Calculated properties

| Compound | Symmetry | System | experimental value | Functional | Remark | Result |
|---|---|---|---|---|---|---|
| Sc4InN5 | Immm | +2.4% [001] uniaxial strain, lateral dimensions fixed | - | PET-MAD-S 1.6 (machine-learned potential) | - | strain energy E_s 7.796 meV atom⁻¹; longitudinal stress in uniaxial tension (+) or compression (−) 8.752 GPa |
| MoCd6 | Fm-3m | - | - | DFT (PBEsol) | - | computed band gap 0.00 eV |
| GeSi9 | R3m | +3% equibiaxial strain in (0001) | - | DFT-LDA | doubtful: the gap is so narrow that the bands may be inverted | electron effective mass 0.31 m₀ |
| SrCaFe2O6 | P4/mmm | - | - | DFT-LDA | - | net spin moment 0.66 μB per atom |
| ZrTiGe2Si2 | P2 | -1% equibiaxial strain in (001) | - | DFT (PBE) | - | density of electronic states g(E) within roughly 0.4 eV on either side of the Fermi level 0.374 states/eV per atom; strain energy E_s 2.881 meV atom⁻¹; average in-plane stress (tensile positive) -2.694 GPa |
| Rh3Pb2Te2 | R-3m | - | - | MACE-MPA-0 (machine-learned potential) | - | cell volume per atom 22.5 A^3/atom |
| B5NP2As2 | R3m | - | - | PET-OMAD-S (machine-learned potential) | - | ΔE_f -0.12 eV per atom |
| ZrSSe | - | sheet, +0.5% biaxial strain in its plane | - | DFT (PBEsol) | - | average nearest-neighbor distance 2.593 Å; out-of-plane distance between the outermost atoms 3.009 Å; minimum first-shell coordination distance d_min of Se 2.688 Å; longest Se–neighbour distance in the first coordination sphere 2.688 Å |
| AgCuAs2Se2 | Pmn2_1 | - | - | PET-OMat-S (machine-learned potential) | - | bulk modulus 51 GPa |
| Ga3BP3Sb | Pmm2 | - | - | PET-OMAD-S (machine-learned potential) | - | bulk modulus 84 GPa |
| hexagonal TiB2 | - | - | formation enthalpy -323.8 kJ/mol (298 K) | DFT-LDA | - | ΔE_f -1.15 eV per atom |
| C54-TiSi2 | - | -2.4% equibiaxial strain in (001) | unstrained TiSi2 (Fddd): volume 14.14 Å³/atom (diffraction) | DFT (PBE) | - | cell volume per atom 13.6 A^3/atom |
| B1 RbF | - | - | highest zone-centre phonon 156 cm⁻¹ (far-infrared reflection) | revPBE | without LO-TO splitting | highest phonon wavenumber at q = 0 (without LO–TO splitting) 110 1/cm |
| trigonal Te | - | -1% equibiaxial strain in (0001) | unstrained Te (P3221): volume 33.77 Å³/atom (diffraction) | CHGNet 0.3.0 (machine-learned potential) | doubtful: it relaxed to a cell whose proportions differ from the given one's by over 8% | cell volume per atom 37.9 A^3/atom |
| cubic BaSnO3 | Pm-3m | -1% uniaxial strain along [001] | unstrained BaSnO3 (cubic, Pm-3m): density 7.24 g/cm³ (298 K) | r2SCAN meta-GGA | - | mass density 7.176 g/cc; average nearest-neighbor distance 2.231 Å; minimum first-shell coordination distance d_min of O 2.047 Å; longest O–neighbour distance in the first coordination sphere 2.073 Å; average lateral strain 0.241 % |
| MnFe2Ni3 | Pmmm | - | - | PET-OMat-S (machine-learned potential) | - | cell volume per atom 11.4 A^3/atom |